{"compound": "CuK2S4V", "space_group": "Fddd, No. 70", "method": "r2SCAN+rVV10", "remark": "doubtful: it includes the strain energy of another functional's geometry", "ΔH_f [eV atom⁻¹]": -1.2}
{"compound": "IrNi3Pt3", "space_group": "R-3, No. 148", "method": "hybrid DFT (HSE06)", "remark": "doubtful: it includes the strain energy of another functional's geometry", "ΔH_f [eV atom⁻¹]": -0.2}
{"compound": "Ag2Au2K4S3Se", "space_group": "Imm2, No. 44", "method": "DFT (r2SCAN)", "ΔH_f [eV atom⁻¹]": -0.8}
{"compound": "B2HfNi2", "space_group": "I4/mmm, No. 139", "method": "DFT (PBEsol)", "ΔH_f [eV atom⁻¹]": -0.7}
{"compound": "LaAt3", "space_group": "Cmcm", "method": "rVV10", "ΔH_f [eV atom⁻¹]": -1.5}
{"compound": "CuTiGe", "space_group": "Pnma", "method": "PET-MAD-S 1.6 (machine-learned potential)", "ΔH_f [eV atom⁻¹]": -0.5}
{"compound": "Cs4BaSrCd2As4", "space_group": "I-42m", "method": "rMS-RPBEl", "ΔH_f [eV atom⁻¹]": -0.6}
{"compound": "RhNi3", "space_group": "Pm-3m", "method": "PET-OMat-S (machine-learned potential)", "ΔH_f [eV atom⁻¹]": 0.0}
{"compound": "gallium monophosphide", "space_group": "P42/mnm, No. 136", "measured": "GaP (F-43m): formation enthalpy = -103 kJ/mol (from red phosphorus, at 298 K, by solution calorimetry in liquid tin)", "method": "PBEsol+D3", "remark": "doubtful: it includes the strain energy of another functional's geometry", "ΔH_f [eV atom⁻¹]": -0.3}
{"compound": "tetrapalladium sulfide", "space_group": "P-421c, No. 114", "measured": "formation enthalpy = -67 kJ/mol (298 K)", "method": "PET-MAD-S 1.6 (machine-learned potential)", "ΔH_f [eV atom⁻¹]": -0.2}
{"compound": "CrIrMnSi", "space_group": "F-43m, No. 216", "method": "hybrid DFT (HSE06)", "remark": "doubtful: it includes the strain energy of another functional's geometry", "ΔH_f [eV atom⁻¹]": -0.4}
{"compound": "In2RuZr6", "space_group": "P-62m, No. 189", "method": "PET-MAD-S 1.6 (machine-learned potential)", "ΔH_f [eV atom⁻¹]": -0.4}
{"compound": "Ag3RbSe2", "space_group": "C2/m, No. 12", "method": "MS-B86bl", "remark": "doubtful: it includes the strain energy of another functional's geometry", "ΔH_f [eV atom⁻¹]": -0.4}
{"compound": "As3H4K4P", "space_group": "P1, No. 1", "method": "DFT (r2SCAN)", "remark": "doubtful: it includes the strain energy of another functional's geometry", "ΔH_f [eV atom⁻¹]": -0.4}
{"compound": "GeLaNPd", "space_group": "P4/nmm, No. 129", "method": "DFT-LDA", "remark": "doubtful: it includes the strain energy of another functional's geometry", "ΔH_f [eV atom⁻¹]": -1.1}
{"compound": "Mg2Rh3In", "space_group": "Cmmm", "method": "PET-OMat-S (machine-learned potential)", "ΔH_f [eV atom⁻¹]": -0.5}
{"compound": "Ga4HfMg4Rh4Zr3", "space_group": "P-43m, No. 215", "method": "WC", "remark": "doubtful: it includes the strain energy of another functional's geometry", "ΔH_f [eV atom⁻¹]": -0.6}
{"compound": "MgMoZr2", "space_group": "P4/mmm, No. 123", "method": "DFT (PBEsol)", "ΔH_f [eV atom⁻¹]": 0.0}
{"compound": "Cu2Ga2S2Se3Zn", "space_group": "Cm, No. 8", "method": "AM05", "remark": "doubtful: it includes the strain energy of another functional's geometry", "ΔH_f [eV atom⁻¹]": -0.5}
{"compound": "FeMn3Ni5Pt4", "space_group": "Cm, No. 8", "method": "DFT (PBEsol)", "remark": "not the ground state", "ΔH_f [eV atom⁻¹]": -0.1}
{"compound": "Ag2Au4Pd5", "space_group": "P-1, No. 2", "method": "hybrid DFT (HSE06)", "remark": "doubtful: it includes the strain energy of another functional's geometry", "ΔH_f [eV atom⁻¹]": -0.1}
{"compound": "Pd2Ag5", "space_group": "C2/m", "method": "PET-OMat-S (machine-learned potential)", "ΔH_f [eV atom⁻¹]": -0.1}
{"compound": "PdPtTi10", "space_group": "C2/m, No. 12", "method": "DFT (PBEsol)", "ΔH_f [eV atom⁻¹]": -0.3}
{"compound": "CdS3Sn2", "space_group": "Imm2, No. 44", "method": "hybrid DFT (HSE06)", "remark": "doubtful: it includes the strain energy of another functional's geometry", "ΔH_f [eV atom⁻¹]": -0.4}
{"compound": "BiCaMg", "space_group": "I4/mmm, No. 139", "method": "r2SCAN+SOC", "remark": "doubtful: it includes the strain energy of another functional's geometry", "ΔH_f [eV atom⁻¹]": -0.7}
{"compound": "Al3AsGa3P5", "space_group": "P1, No. 1", "method": "hybrid DFT (HSE06)", "ΔH_f [eV atom⁻¹]": -0.6}
{"compound": "PbS6SnSr4", "space_group": "C2, No. 5", "method": "DFT (PBEsol)", "ΔH_f [eV atom⁻¹]": -1.6}
{"compound": "C2N3Ti3Zr2", "space_group": "C2/m, No. 12", "method": "MACE-MPA-0 (machine-learned potential)", "ΔH_f [eV atom⁻¹]": -1.4}
{"compound": "Ba2Ga2Ge2PbPt2Sn", "space_group": "C2, No. 5", "method": "PET-OMAD-S (machine-learned potential)", "ΔH_f [eV atom⁻¹]": -0.6}
{"compound": "AsBaF", "space_group": "Cmcm, No. 63", "method": "optPBE-vdW", "remark": "doubtful: it includes the strain energy of another functional's geometry", "ΔH_f [eV atom⁻¹]": -2.5}
{"compound": "Au3Ge2", "space_group": "P-1, No. 2", "method": "DFT (r2SCAN)", "remark": "doubtful: it includes the strain energy of another functional's geometry", "ΔH_f [eV atom⁻¹]": 0.1}
{"compound": "HfPtSe6Sn", "space_group": "Cm, No. 8", "system": "freestanding sheet, 1 ML", "method": "r2SCAN+D3(BJ)", "ΔH_f [eV atom⁻¹]": -0.7}